Q: What does rev-vdW-DF2 give for monoclinic Zr<sub>2</sub>Sn<sub>2</sub>S<sub>5</sub>Se<sub>3</sub> (Pm, #6)?
A: The volume per atom is 24.2 Å³ per atom.

Q: What does SevenNet-0 (machine-learned potential) give for orthorhombic lead hafnium titanium selenide (Pb<sub>2</sub>HfTiSe<sub>6</sub>) (Pmm2, #25)?
A: The ΔH<sub>f</sub> is -0.83 eV atom⁻¹.

Q: What does rev-vdW-DF2 give for trigonal VNbSe<sub>2</sub>S<sub>2</sub> (P3m1, #156)?
A: The volume per atom is 19.4 Å³ per atom.

Task: estimate the r²SCAN result for tetragonal Sr-Mn-Bi compound SrMnBi<sub>2</sub> (I-4m2, #119) (+2.25% uniaxial strain along [110]).
Answer: computed E<sub>gap</sub> 0.00 eV

Q: What does revPBE give for rhombohedral BaTiO3 (R3m) (-1.5% uniaxial strain along [0001])?
A: The electron effective mass is 0.90 mₑ.
Measurements on unstrained BaTiO3 (phase not stated) find an electron mass of 10 m_e (smallest effective mass, slightly oxygen-deficient).

Task: estimate the PBEsol result for orthorhombic Ag-Au-Sn compound AgAu<sub>2</sub>Sn (Pmm2, #25).
Answer: N(E) within ~0.2 eV of E<sub>F</sub> 0.288 states/eV per atom

Q: What does r²SCAN give for NaCuH2S2 (Pccm) (+1% biaxial strain in the (010) plane)?
A: The electron effective mass is 0.41 mₑ.

Q: What does PBEsol give for trigonal tantalum tungsten zirconium carbide (Ta<sub>4</sub>WZrC<sub>6</sub>) (P3m1, #156)?
A: The ΔH<sub>f</sub> is -0.58 eV atom⁻¹.

Q: What does PBE0 give for Pb3ZnS3Se (Pm)?
A: The computed E<sub>gap</sub> is 2.26 eV.

Q: What does r²SCAN give for cubic Li-Mg-Ag compound LiMg<sub>2</sub>Ag (Fm-3m, #225) (+1.5% uniaxial strain along [111])?
A: The N(E) within ~0.2 eV of E<sub>F</sub> is 0.322 states/eV per atom, the average v<sub>F</sub> is 10.92 10⁵ m/s, the elastic strain energy is 1.011 meV/atom and the uniaxial stress (tension positive) is 1.345 GPa.

Q: What does rVV10 give for monoclinic titanium platinum selenide (TiPtSe<sub>4</sub>) (P2/m, #10)?
A: The K<sub>0</sub> is 41 GPa.

Task: estimate the PBE+D3(BJ) result for trigonal VSSe (P-3m1, #164) (on the lattice of TiSSe).
Answer: total DOS at the Fermi energy 0.405 states/eV per atom, spin polarization near E<sub>F</sub> -54.57 % and maximum local spin moment 0.764 Bohr magnetons

Task: estimate the PBE result for YZn (Pm-3m) (on the lattice of LaZn) (remark: doubtful).
Answer: average v<sub>F</sub> 3.207 10⁵ m/s

Task: estimate the r²SCAN result for rhombohedral indium gallium aluminum phosphide (InGa<sub>3</sub>AlP<sub>5</sub>) (R3m, #160) (+2.25% biaxial strain in the (0001) plane).
Answer: out-of-plane strain ε<sub>⊥</sub> for the (0001) orientation -1.008 %

Task: estimate the PBEsol result for K2CuSb (Cmcm) (+2% biaxial strain in the (001) plane, other dimensions held).
Answer: electron effective mass 0.41 mₑ

Task: estimate the PET-OMat-S (machine-learned potential) result for wurtzite MgO (P63mc) (on the lattice of ZnO).
Answer: K<sub>0</sub> 107 GPa
When unstrained MgO (Fm-3m) is measured, the bulk modulus is 163.1 GPa (experimental value quoted from Sinogeikin and Bass).

Task: estimate the LDA result for monoclinic tungsten molybdenum nitride (W<sub>3</sub>Mo<sub>5</sub>N<sub>8</sub>) (Pm, #6).
Answer: ΔH<sub>f</sub> -0.73 eV atom⁻¹

Task: estimate the PBE result for rhombohedral manganese nickel telluride (MnNiTe<sub>2</sub>) (R-3m, #166) (remark: doubtful: it includes the strain energy of another functional's geometry).
Answer: ΔH<sub>f</sub> 0.00 eV atom⁻¹

Q: What does PBE give for cubic InSb (indium monoantimonide) (F-43m, #216) (on the lattice of GaSb)?
A: The ν<sub>VRH</sub> is 0.402, the longitudinal wave velocity of the polycrystalline aggregate is 4.165 km s⁻¹, the v<sub>t</sub> (polycrystal) is 1.689 km s⁻¹ and the Debye temperature (elastic) is 182.1 K.
When unstrained InSb (sphalerite, F-43m) is measured, the Poisson's ratio is 0.27. When unstrained InSb (zincblende, F-43m) is measured, the Debye temperature is 200 K (from elastic constants).

Task: estimate the PBEsol result for C15 Au<sub>2</sub>Pb (+1.6% biaxial strain in the (001) plane, other dimensions held) (remark: doubtful).
Answer: elastic strain energy 7.257 meV/atom

Task: estimate the PBEsol result for orthorhombic Co-Pt-Ni compound CoPtNi<sub>2</sub> (Pmm2, #25).
Answer: ΔH<sub>f</sub> -0.01 eV atom⁻¹

Task: estimate the PBEsol result for orthorhombic aluminum zirconium oxide (Al<sub>2</sub>ZrO<sub>5</sub>) (Cmcm, #63) (+3.38% shear strain between [100] and [001]).
Answer: directionally averaged hole effective mass (harmonic mean) 1.123 mₑ, elastic strain energy 4.123 meV/atom and shear stress 3.498 GPa

Task: estimate the rSCAN result for antiperovskite ZnCo<sub>3</sub>C (no spin) (remark: doubtful).
Answer: N(E) within ~0.4 eV of E<sub>F</sub> 0.847 states/eV per atom

Q: What does PBE give for tetragonal Ge<sub>2</sub>AlTaO<sub>6</sub> (P4/mmm, #123)?
A: The volume per atom is 11.8 Å³ per atom.